Calculated properties

r²SCAN+rVV10 predicts that Si2C3 in R3m, No. 160 (pressurized to 1.5 GPa) (remark: doubtful: the cell's symmetry or starting geometry may have kept it from a lower structure) has a lattice constant c of 43.43 Å, a D_calc of 3.188 g/cm^3 and a volume strain εV of -3.240 %.
r2SCAN gives GeSi5N8 in I-4, No. 82 (+4.5% (100) biaxial strain) a lattice constant c of 6.825 Å, a D_calc of 3.755 g/cm^3, a nearest-neighbor distance averaged over all atoms of 1.768 Å, a shortest N–neighbor distance in the first coordination shell of 1.748 Å, a longest center-to-vertex distance in the N coordination polyhedron of 1.871 Å and an εzz (z normal to the (100) plane) of -4.276 %.
PBEsol predicts that Ti4NiP in P4/mcc, No. 124 (-0.75% (100) biaxial strain) has a lattice constant c of 4.849 Å, a D_calc of 5.471 g/cm^3, a nearest-neighbor distance averaged over all atoms of 2.500 Å, a shortest Ni–neighbor distance in the first coordination shell of 2.424 Å and a longest center-to-vertex distance in the Ni coordination polyhedron of 2.555 Å.
PBE gives ScInGaAlS6 in R3, No. 146 (-1% (11-20) biaxial strain) a lattice constant c of 16.94 Å, a D_calc of 3.751 g/cm^3, a nearest-neighbor distance averaged over all atoms of 2.457 Å, a shortest Ga–neighbor distance in the first coordination shell of 2.435 Å, a longest center-to-vertex distance in the Ga coordination polyhedron of 2.578 Å and an εzz (z normal to the (11-20) plane) of 0.960 %.
PBE predicts that K2CdSiSe4 in I-4 (+1.5% uniaxial strain along [110]) has a lattice constant c of 8.811 Å, a D_calc of 3.563 g/cm^3, a nearest-neighbor distance averaged over all atoms of 2.613 Å, a shortest Se–neighbor distance in the first coordination shell of 2.303 Å, a longest center-to-vertex distance in the Se coordination polyhedron of 2.306 Å and a mean lateral strain ε_lat of -0.789 %.
PBEsol predicts that MnFeAl2 in P4/mmm (-0.5% uniaxial strain along [100]) has a lattice constant c of 5.946 Å, a D_calc of 5.650 g/cm^3, a nearest-neighbor distance averaged over all atoms of 2.476 Å, a shortest Mn–neighbor distance in the first coordination shell of 2.570 Å, a longest center-to-vertex distance in the Mn coordination polyhedron of 2.973 Å and a mean lateral strain ε_lat of 0.159 %.
As measured, SiO2 (P43212) has a = 4.978, c = 6.948 Å (α-cristobalite). PBEsol predicts that α-cristobalite SiO2 in P43212 (remark: doubtful) has a lattice constant c of 6.976 Å.
PBE+D3(BJ) gives Nb3VSe4Te4 in P3m1, No. 156 (+3% (10-10) biaxial strain) a lattice constant c of 26.02 Å, a D_calc of 6.894 g/cm^3, a nearest-neighbor distance averaged over all atoms of 2.656 Å, a shortest Nb–neighbor distance in the first coordination shell of 2.591 Å, a longest center-to-vertex distance in the Nb coordination polyhedron of 2.792 Å and an εzz (z normal to the (10-10) plane) of -1.802 %.
PBE gives Ti2Ru3Al3 in P-4m2, No. 115 (+0.8% (100) biaxial strain) a lattice constant c of 8.221 Å, a D_calc of 6.782 g/cm^3, a nearest-neighbor distance averaged over all atoms of 2.662 Å, a shortest Ti–neighbor distance in the first coordination shell of 2.645 Å, a longest center-to-vertex distance in the Ti coordination polyhedron of 2.954 Å and an εzz (z normal to the (100) plane) of -1.186 %.
PBE predicts that SnSiC2 in P-4m2, No. 115 (-1.6% [100] uniaxial strain) has a lattice constant c of 4.791 Å, a D_calc of 5.436 g/cm^3, a nearest-neighbor distance averaged over all atoms of 1.987 Å, a shortest Si–neighbor distance in the first coordination shell of 1.927 Å, a longest center-to-vertex distance in the Si coordination polyhedron of 1.942 Å and a mean lateral strain ε_lat of 0.299 %.
PBEsol gives Sn2Si3Ge5 in I-4m2, No. 119 (+3% (100) biaxial strain) a lattice constant c of 29.69 Å, a D_calc of 4.570 g/cm^3, a nearest-neighbor distance averaged over all atoms of 2.503 Å, a shortest Sn–neighbor distance in the first coordination shell of 2.626 Å, a longest center-to-vertex distance in the Sn coordination polyhedron of 2.646 Å and an εzz (z normal to the (100) plane) of -1.959 %.
PBEsol gives GaAlB3N5 in R3m, No. 160 (-0.75% (11-20) biaxial strain) a lattice constant c of 34.31 Å, a D_calc of 4.271 g/cm^3, a nearest-neighbor distance averaged over all atoms of 1.615 Å, a shortest Ga–neighbor distance in the first coordination shell of 1.823 Å, a longest center-to-vertex distance in the Ga coordination polyhedron of 1.880 Å and an εzz (z normal to the (11-20) plane) of 0.421 %.
PBEsol predicts that La2Pd4Ga3Al3 in P6/mmm, No. 191 (+1% (10-10) biaxial strain) has a lattice constant c of 8.563 Å, a D_calc of 7.530 g/cm^3, a nearest-neighbor distance averaged over all atoms of 2.708 Å, a shortest Al–neighbor distance in the first coordination shell of 2.588 Å, a longest center-to-vertex distance in the Al coordination polyhedron of 2.743 Å and an εzz (z normal to the (10-10) plane) of -0.850 %.
r2SCAN predicts that W2MoC3 in P-6m2 (-1% uniaxial strain along [11-20]) has a lattice constant c of 8.513 Å, a D_calc of 13.33 g/cm^3, a nearest-neighbor distance averaged over all atoms of 2.194 Å, a shortest Mo–neighbor distance in the first coordination shell of 2.193 Å, a longest center-to-vertex distance in the Mo coordination polyhedron of 2.201 Å and a mean lateral strain ε_lat of 0.214 %.
PBEsol gives Re2Pt2SnSb in R3m, No. 160 (remark: doubtful) a lattice constant c of 20.51 Å.
PBE predicts that Sr2TiRuO6 in P4/mmm (+3% uniaxial strain along [100]) has a lattice constant c of 3.869 Å, a D_calc of 5.611 g/cm^3, a nearest-neighbor distance averaged over all atoms of 2.124 Å, a shortest O–neighbor distance in the first coordination shell of 1.934 Å, a longest center-to-vertex distance in the O coordination polyhedron of 2.024 Å and a mean lateral strain ε_lat of -0.751 %.
PBEsol predicts that yttrium tantalate in P-4m2, No. 115 (remark: doubtful) has a lattice constant c of 5.340 Å.
PBEsol gives VNbCP in P-6m2, No. 187 (-1.6% (10-10) biaxial strain) a lattice constant c of 10.97 Å, a D_calc of 6.552 g/cm^3, a nearest-neighbor distance averaged over all atoms of 2.187 Å, a shortest C–neighbor distance in the first coordination shell of 2.056 Å, a longest center-to-vertex distance in the C coordination polyhedron of 2.203 Å and an εzz (z normal to the (10-10) plane) of 1.317 %.
PBEsol predicts that Al2PSb in R3m, No. 160 (-1% (10-10) biaxial strain) has a lattice constant c of 20.04 Å, a D_calc of 3.530 g/cm^3, a nearest-neighbor distance averaged over all atoms of 2.437 Å, a shortest Sb–neighbor distance in the first coordination shell of 2.580 Å, a longest center-to-vertex distance in the Sb coordination polyhedron of 2.639 Å and an εzz (z normal to the (10-10) plane) of 0.708 %.
When unstrained Pt2Si (I4/mmm) is measured, the density is 16.268 g/cm³ (X-ray). When unstrained Pt2Si (tetragonal, I4/mmm) is measured, a = 3.933, c = 5.91 Å. PBEsol predicts that diplatinum silicide in I4/mmm, No. 139 (+1.2% [100] uniaxial strain) has a lattice constant c of 5.923 Å, a D_calc of 15.10 g/cm^3, a nearest-neighbor distance averaged over all atoms of 2.455 Å, a shortest Pt–neighbor distance in the first coordination shell of 2.455 Å, a longest center-to-vertex distance in the Pt coordination polyhedron of 2.975 Å and a mean lateral strain ε_lat of -0.486 %.
As measured, GaP (P63mc) has a = 3.839, c = 6.34 Å (nanostructure, powder X-ray diffraction). As measured, unstrained GaP (cubic -43m, F-43m) has a density of 4130 kg/m³. PBE gives wurtzite GaP in P63mc (+1.6% biaxial strain in the (10-10) plane) a lattice constant c of 6.496 Å, a D_calc of 3.917 g/cm^3, a nearest-neighbor distance averaged over all atoms of 2.386 Å, a shortest Ga–neighbor distance in the first coordination shell of 2.386 Å, a longest center-to-vertex distance in the Ga coordination polyhedron of 2.422 Å and an εzz (z normal to the (10-10) plane) of -0.774 %.
PBE predicts that BaSrF4 in P4/mmm, No. 123 (-1% (100) biaxial strain) has a lattice constant c of 6.046 Å, a D_calc of 4.523 g/cm^3, a nearest-neighbor distance averaged over all atoms of 2.582 Å, a shortest Ba–neighbor distance in the first coordination shell of 2.660 Å, a longest center-to-vertex distance in the Ba coordination polyhedron of 2.680 Å and an εzz (z normal to the (100) plane) of 0.847 %.
As measured, unstrained Cu2ZnSnSe4 (tetragonal, I-4) has a density of 5.68 g/cm³ (experimental). As measured, unstrained Cu2ZnSnSe4 (I-4) has a = 5.694, c = 11.353 Å (300 K, powder XRD). PBEsol predicts that kesterite-type CZTSe (+3% (100) biaxial strain) has a lattice constant c of 11.66 Å, a D_calc of 5.619 g/cm^3, a nearest-neighbor distance averaged over all atoms of 2.441 Å, a shortest Sn–neighbor distance in the first coordination shell of 2.604 Å, a longest center-to-vertex distance in the Sn coordination polyhedron of 2.604 Å and an εzz (z normal to the (100) plane) of -3.927 %.
PBEsol gives CdInAlO4 in R3m, No. 160 (+1.6% (11-20) biaxial strain) a lattice constant c of 27.43 Å, a D_calc of 6.059 g/cm^3, a nearest-neighbor distance averaged over all atoms of 2.010 Å, a shortest O–neighbor distance in the first coordination shell of 1.863 Å, a longest center-to-vertex distance in the O coordination polyhedron of 2.245 Å and an εzz (z normal to the (11-20) plane) of -1.696 %.
Measurements on unstrained Sr2TiO4 (I4/mmm) find a = 3.884, c = 12.589 Å (295 K, powder XRD) and a density of 4.7 g/cm³. r2SCAN predicts that Ruddlesden-Popper strontium orthotitanate (+1.5% (100) biaxial strain) has a lattice constant c of 12.78 Å, a D_calc of 4.903 g/cm^3, a nearest-neighbor distance averaged over all atoms of 2.128 Å, a shortest Ti–neighbor distance in the first coordination shell of 1.928 Å, a longest center-to-vertex distance in the Ti coordination polyhedron of 2.002 Å and an εzz (z normal to the (100) plane) of -0.812 %.
r2SCAN gives ThRh2Si2 in I4/mmm, No. 139 (+1.2% (100) biaxial strain) a lattice constant c of 10.24 Å, a D_calc of 9.497 g/cm^3, a nearest-neighbor distance averaged over all atoms of 2.567 Å, a shortest Si–neighbor distance in the first coordination shell of 2.417 Å, a longest center-to-vertex distance in the Si coordination polyhedron of 2.511 Å and an εzz (z normal to the (100) plane) of -1.062 %.
PBE gives VW4Si10 in I4/mmm, No. 139 (+1% (100) biaxial strain) a lattice constant c of 39.69 Å, a D_calc of 8.626 g/cm^3, a nearest-neighbor distance averaged over all atoms of 2.602 Å, a shortest Si–neighbor distance in the first coordination shell of 2.511 Å, a longest center-to-vertex distance in the Si coordination polyhedron of 2.702 Å and an εzz (z normal to the (100) plane) of -0.650 %.
PBEsol gives RbO3Cl in P21/m, No. 11 (remark: doubtful) a lattice constant c of 7.265 Å.
PBE predicts that ZnAl2 in P-3m1, No. 164 (-3% (0001) biaxial strain) (remark: doubtful: the k-mesh, or the interpolation on it, may be too coarse) has a lattice constant c of 7.150 Å, a D_calc of 4.261 g/cm^3, a longest center-to-vertex distance in the Zn coordination polyhedron of 2.852 Å and an εzz (z normal to the (0001) plane) of 2.272 %.
Measurements on unstrained Li3N (P6/mmm) find a density of 1.3 g/cm³. Measurements on unstrained Li3N (P63/mmc) find a = 3.552, c = 6.31 Å (experimental value quoted from Beister et al. 1988). LDA predicts that beta-Li3N in P63/mmc (+1.5% biaxial strain in the (10-10) plane) has a lattice constant c of 6.252 Å, a D_calc of 1.772 g/cm^3, a nearest-neighbor distance averaged over all atoms of 2.020 Å, a shortest Li–neighbor distance in the first coordination shell of 1.989 Å, a longest center-to-vertex distance in the Li coordination polyhedron of 2.298 Å and an εzz (z normal to the (10-10) plane) of -0.682 %.
PBE predicts that SnIn2GeO6 in P-6m2, No. 187 (pressurized to 16 GPa) (remark: doubtful) has a lattice constant c of 12.04 Å.
PBEsol gives Pb2ZrTiO6 in I4mm (+2% biaxial strain in the (100) plane) a lattice constant c of 8.463 Å, a D_calc of 7.881 g/cm^3, a nearest-neighbor distance averaged over all atoms of 2.049 Å, a shortest Ti–neighbor distance in the first coordination shell of 1.812 Å, a longest center-to-vertex distance in the Ti coordination polyhedron of 2.274 Å and an εzz (z normal to the (100) plane) of -1.354 %.